First-principles data

monoclinic Au2AgCu2Zn2 (C2/m, No. 12)
functional: HSE06
density of states within about 0.2 eV of the Fermi level: 0.240 states/eV per atom

orthorhombic UAu2 (Cmcm, No. 63)
functional: r2SCAN
density of states within about 0.2 eV of the Fermi level: 1.056 states/eV per atom
spin polarisation near the Fermi level: 47.03 %
largest spin moment on one atom: 2.622 μB
expt.: UAu2 (P6/mmm): ordered moment 1 μB (for U, 2 K, magnetometry and neutron diffraction)

hexagonal Ti4NiGaN2 (P-6m2, No. 187)
functional: r2SCAN
density of states within about 0.2 eV of the Fermi level: 0.680 states/eV per atom

monoclinic Hf2MnTe4 (C2/m, No. 12)
functional: r2SCAN
density of states within about 0.2 eV of the Fermi level: 0.415 states/eV per atom
spin polarisation near the Fermi level: 3.52 %
largest spin moment on one atom: 4.153 μB

Pt3Cu5 (I-4m2)
functional: LDA
density of states within about 0.2 eV of the Fermi level: 0.534 states/eV per atom

rhombohedral KRuO3 (R-3, No. 148)
functional: PBEsol
density of states within about 0.2 eV of the Fermi level: 0.622 states/eV per atom

monoclinic Hf2Co3Ni4 (C2/m, No. 12), (010) biaxial strain, ε∥ = -2.4%, ε⊥ = 0
functional: PBEsol
density of states within about 0.2 eV of the Fermi level: 0.892 states/eV per atom
spin polarisation near the Fermi level: -17.67 %
largest spin moment on one atom: 0.822 μB
energy relative to the unstrained cell: 23.10 meV/atom
mean in-plane stress, positive in tension: -13.21 GPa

monoclinic MgO4 (P2/m, No. 10)
functional: LDA
remark: doubtful: a missing or small moment may come from starting with too little spin, or none
density of states within about 0.2 eV of the Fermi level: 0.401 states/eV per atom

YGaSnSi (P4/mmm), +3% biaxial strain in the (110) plane, other dimensions held
functional: r2SCAN+D3(BJ)-ATM
density of states within about 0.2 eV of the Fermi level: 0.387 states/eV per atom
energy relative to the unstrained cell: 18.32 meV/atom
mean in-plane stress, positive in tension: 4.339 GPa

trigonal Hf2Mo3N4 (P-3m1, No. 164)
functional: rVV10
density of states within about 0.2 eV of the Fermi level: 0.446 states/eV per atom

trigonal Nb3TiC2Ge2 (P3m1, No. 156)
functional: r2SCAN
density of states within about 0.2 eV of the Fermi level: 0.465 states/eV per atom
shear modulus (Hill average): 90.29 GPa
Young's modulus (Hill average): 234.2 GPa
elastic constant C11: 266.0 GPa
elastic constant C12: 143.6 GPa
elastic constant C13: 155.6 GPa

orthorhombic Fe3Pt4In (Pmmm, No. 47), in the Fe3Pt4Al lattice
functional: HSE06
density of states within about 0.2 eV of the Fermi level: 0.265 states/eV per atom
spin polarisation near the Fermi level: -29.15 %
largest spin moment on one atom: 3.489 μB

PtCu3 (Pm-3m), +1% biaxial strain in the (110) plane
functional: PBEsol
density of states within about 0.2 eV of the Fermi level: 0.486 states/eV per atom
energy relative to the unstrained cell: 2.229 meV/atom
mean in-plane stress, positive in tension: 2.970 GPa

monoclinic Cr2W5 (C2/m, No. 12), (010)-plane biaxial strain: +2.4%
functional: PBEsol
density of states within about 0.2 eV of the Fermi level: 0.570 states/eV per atom
energy relative to the unstrained cell: 28.71 meV/atom
mean in-plane stress, positive in tension: 12.92 GPa

cubic TaIr2 (Fd-3m, No. 227)
functional: PBEsol
density of states within about 0.2 eV of the Fermi level: 1.177 states/eV per atom
shear modulus (Hill average): 142.2 GPa
Young's modulus (Hill average): 371.9 GPa
elastic constant C11: 462.0 GPa
elastic constant C12: 252.2 GPa
elastic constant C44: 174.3 GPa

Cu2GeS3 (Imm2), +1% biaxial strain in the (001) plane
functional: PBEsol
density of states within about 0.2 eV of the Fermi level: 0.111 states/eV per atom
energy relative to the unstrained cell: 0.963 meV/atom
mean in-plane stress, positive in tension: 0.910 GPa

GaNi2Al (Fm-3m)
functional: PBEsol
density of states within about 0.2 eV of the Fermi level: 0.424 states/eV per atom
mean Fermi velocity: 7.167 10⁵ m/s
shear modulus (Hill average): 61.84 GPa
Young's modulus (Hill average): 166.0 GPa
elastic constant C11: 206.8 GPa
elastic constant C12: 159.7 GPa

tetragonal Mg5PdIn2 (I4/mmm, No. 139), (001)-plane biaxial strain: +1%
functional: mBEEF
remark: doubtful
density of states within about 0.2 eV of the Fermi level: 0.317 states/eV per atom

tetragonal MgHfPtZn (P42/mmc, No. 131), (001)-plane biaxial strain: +2.4%
functional: HSE06
density of states within about 0.2 eV of the Fermi level: 0.307 states/eV per atom
energy relative to the unstrained cell: 13.18 meV/atom
mean in-plane stress, positive in tension: 5.149 GPa

cubic Ni2CoGe (F-43m, No. 216)
functional: AM05
density of states within about 0.2 eV of the Fermi level: 1.144 states/eV per atom
mean Fermi velocity: 1.906 10⁵ m/s

hexagonal Zr3O (P6322, No. 182), (0001) biaxial strain, ε∥ = +1%, ε⊥ = 0
functional: optB86b-vdW
density of states within about 0.2 eV of the Fermi level: 0.734 states/eV per atom

PtAlIn (P4/nmm), +1.5% uniaxial strain along [100]
functional: rev-vdW-DF2
density of states within about 0.2 eV of the Fermi level: 0.395 states/eV per atom
energy relative to the unstrained cell: 1.413 meV/atom
uniaxial stress, positive in tension: 1.405 GPa

tetragonal Ce2CuO4 (I4/mmm, No. 139)
functional: PBEsol
density of states within about 0.2 eV of the Fermi level: 1.340 states/eV per atom
spin polarisation near the Fermi level: 80.89 %
shear modulus (Hill average): 66.21 GPa
Young's modulus (Hill average): 174.4 GPa
elastic constant C11: 281.1 GPa
elastic constant C12: 153.9 GPa

tetragonal Ir4Rh5Ni (P4/mmm, No. 123)
functional: LDA
density of states within about 0.2 eV of the Fermi level: 1.261 states/eV per atom

monoclinic PdPbS4 (P2/m, No. 10), in the PdSnS4 lattice
functional: optPBE-vdW
density of states within about 0.2 eV of the Fermi level: 0.137 states/eV per atom

tetragonal FePt4Ni4 (I4/mmm, No. 139), -2.4% [100] uniaxial strain
functional: PBEsol
density of states within about 0.2 eV of the Fermi level: 0.958 states/eV per atom
spin polarisation near the Fermi level: -22.78 %
largest spin moment on one atom: 2.934 μB
energy relative to the unstrained cell: 7.428 meV/atom
uniaxial stress, positive in tension: -7.974 GPa

EuRuAs (P4/nmm)
functional: HSE06+D3(BJ)
density of states within about 0.2 eV of the Fermi level: 0.353 states/eV per atom
spin polarisation near the Fermi level: 14.11 %
shear modulus (Hill average): 49.66 GPa
Young's modulus (Hill average): 124.4 GPa
elastic constant C11: 195.7 GPa
elastic constant C12: 57.83 GPa

cubic Fe7InN2 (Fm-3m, No. 225), (001) biaxial strain, ε∥ = +1.5%, ε⊥ = 0
functional: r2SCAN
density of states within about 0.2 eV of the Fermi level: 0.662 states/eV per atom
spin polarisation near the Fermi level: -78.64 %
largest spin moment on one atom: 3.141 μB

cubic Ti7AlN2 (Fm-3m, No. 225)
functional: LDA (VWN)
density of states within about 0.2 eV of the Fermi level: 1.018 states/eV per atom

rhombohedral MoAg (R-3m, No. 166)
functional: r2SCAN
density of states within about 0.2 eV of the Fermi level: 0.717 states/eV per atom
mean Fermi velocity: 6.327 10⁵ m/s
energy relative to the Pmma structure: 22.01 meV/atom

tetragonal Ti4CoCu3 (I4mm, No. 107), (001)-plane biaxial strain: +0.8%
functional: HSE06
density of states within about 0.2 eV of the Fermi level: 0.549 states/eV per atom
energy relative to the unstrained cell: 0.931 meV/atom
mean in-plane stress, positive in tension: 1.153 GPa

tetragonal dimanganese boride (I4/mcm, No. 140), +3% [100] uniaxial strain
functional: AM05
density of states within about 0.2 eV of the Fermi level: 0.788 states/eV per atom